Simulation summary

- rhenium triboride (ReB<sub>3</sub>) [R-3m, no. 166]: SevenNet-0 (machine-learned potential) (remark: doubtful: it relaxed to a cell whose proportions differ from the given one's by over 8%) volume 10 Å³/atom
- ordered In<sub>0.5</sub>Ga<sub>0.5</sub>P [Cm, no. 8]: evGW0@PBEsol computed smallest direct gap 1.751 eV; vs measured: In0.5Ga0.5P (alloy, F-43m): band gap 1.9 eV (295 K)
- GeO2 [Pa-3]: r2SCAN highest zone-centre vibration of the computed cell 715.6 cm⁻¹
- ordered Cd<sub>0.75</sub>Hg<sub>0.25</sub>SbAs [R3m, no. 160]: r2SCAN+D3(BJ)+SOC volume 25 Å³/atom
- Cu2ZnGeTe4 [I-42m], +0.75% uniaxial strain along [100]: r2SCAN lattice constant c 11.95 Å, density 5.905 g/cm³, mean distance to the nearest neighbour 2.582 Å, shortest distance from Cu to its first shell of neighbours 2.556 Å, longest distance from Cu to its first shell of neighbours 2.556 Å, mean transverse strain -0.266 %; vs measured: unstrained Cu2ZnGeTe4 (I-42m): c = 11.848 Å (reported as stannite, Cu/Zn disorder likely, X-ray diffraction); unstrained Cu2ZnGeTe4 (stannite, I-42m): density 6.067 g/cm³ (300 K, X-ray)
- Mo<sub>7</sub>Ti [P4/mmm, no. 123]: HSE06 volume 15 Å³/atom
- PbB2GeO6 [R-3]: r2SCAN+rVV10 volume 11 Å³/atom
- SnHgCd<sub>2</sub>S<sub>4</sub> [Pmm2, no. 25], on the lattice of Cd2HgZnS4: r2SCAN+SOC computed band gap 0.9 eV
- Cu2CoHfSe4 [I-42m]: sX-LDA net magnetic moment 0.0 μB/atom
- AlSc<sub>2</sub>N<sub>3</sub> [Pmmm, no. 47]: PBEsol bulk modulus 222 GPa
- aluminium niobate (AlNbO<sub>4</sub>) [P2/c, no. 13], +2% biaxial strain in the (100) plane, other dimensions held: SCAN0 computed band gap 5.7 eV
- TiSi<sub>3</sub>C<sub>4</sub> [P3m1, no. 156], +1.6% uniaxial strain along [0001]: r2SCAN energy relative to the unstrained cell 3.836 meV/atom, uniaxial stress, positive in tension 7.059 GPa
- Zr<sub>3</sub>CN [R32, no. 155]: SevenNet-0 (machine-learned potential) formation energy -1.1 eV/atom
- GaBNP [P3m1, no. 156], -4.5% biaxial strain in the (10-10) plane, other dimensions held: rev-vdW-DF2 energy relative to the unstrained cell 73.36 meV/atom, mean in-plane stress, positive in tension -24.00 GPa
- B1 indium(III) arsenide, -3% uniaxial strain along [110]: HISS computed band gap 0.0 eV; vs measured: unstrained InAs (zinc blende, F-43m): band gap 0.36 eV
- Sr<sub>3</sub>Li<sub>3</sub>P<sub>2</sub>Sb [P-62m, no. 189]: PET-OMAD-S (machine-learned potential) formation energy -1.0 eV/atom
- CdMg3ZnS2Te3 [Cm], -2.4% biaxial strain in the (001) plane: PBEsol (remark: doubtful) static dielectric constant 9
- cadmium indium sulfide (CdIn<sub>2</sub>S<sub>4</sub>) [I-42m, no. 121], on the lattice of CdIn2Se4: PBEsol (remark: doubtful) mean electronic relative permittivity 5.957, long-wavelength refractive index (mean over directions) 2.441; vs measured: unstrained CdIn2S4 (Fd-3m): refractive index 2.55; unstrained CdIn2S4 (Fd-3m): electronic permittivity 6.5
- Ru<sub>5</sub>TaSi<sub>4</sub> [P4/mmm, no. 123], -0.75% biaxial strain in the (110) plane: PBEsol volume 13 Å³/atom
- AlZn<sub>2</sub>Nb [P4/mmm, no. 123]: PET-OMAD-S (machine-learned potential) bulk modulus 124 GPa
- Sn<sub>2</sub>RuMn<sub>5</sub>Sc<sub>4</sub> [C2/m, no. 12]: PET-OMat-S (machine-learned potential) bulk modulus 49 GPa
- Ge3O4 [P21/c], +0.75% uniaxial strain along [001]: DD-RSH-CAM computed band gap 3.8 eV
- MgCu2SnTe3Se [Cm]: HSEsol computed band gap 1.0 eV
- post-aragonite strontium carbonate: SevenNet-0 (machine-learned potential) (remark: without LO-TO splitting) highest zone-center phonon frequency 1468 cm-1; vs measured: SrCO3 (Pnma): highest zone-centre phonon 1546 cm⁻¹ (298 K, Raman spectroscopy)
- zinc-blende calcium telluride: optB88-vdW volume 44 Å³/atom; vs measured: CaTe (Fm-3m): volume 31.93 Å³/atom (diffraction)
- CdIn2Se4 [I-42m]: HSE06 computed band gap 1.7 eV; vs measured: CdIn2Se4 (α, P-42m): band gap 1.51 eV (indirect, absorption edge)
- Ga<sub>2</sub>SbBi [I-42d, no. 122]: TASK density of states within about 0.2 eV of the Fermi level 0.007 states/eV per atom
- silver aluminum oxide (AgAlO<sub>2</sub>) [Pna2<sub>1</sub>, no. 33], -2.4% biaxial strain in the (001) plane: HISS+SOC computed smallest direct gap 3.417 eV
- LaAgZn2 [R-3m]: PET-OMat-S (machine-learned potential) (remark: doubtful: it relaxed to a cell whose proportions differ from the given one's by over 8%) volume 22 Å³/atom
- MnLiCsTe<sub>2</sub> [I-4m2, no. 119], +1.6% biaxial strain in the (001) plane: PBEsol+DMFT (remark: not the ground state) largest lasting moment of a d shell in the paramagnet 4.820 μB, largest instantaneous moment of a d shell 4.839 μB
- InV<sub>3</sub>C<sub>2</sub> [P6<sub>3</sub>/mmc, no. 194]: PET-MAD-S 1.6 (machine-learned potential) volume 12 Å³/atom
- BaMgSiSn<sub>2</sub> [I-4m2, no. 119], on the lattice of BaMgGaSn2: PBEsol (remark: without LO-TO splitting) highest zone-center phonon frequency 230 cm-1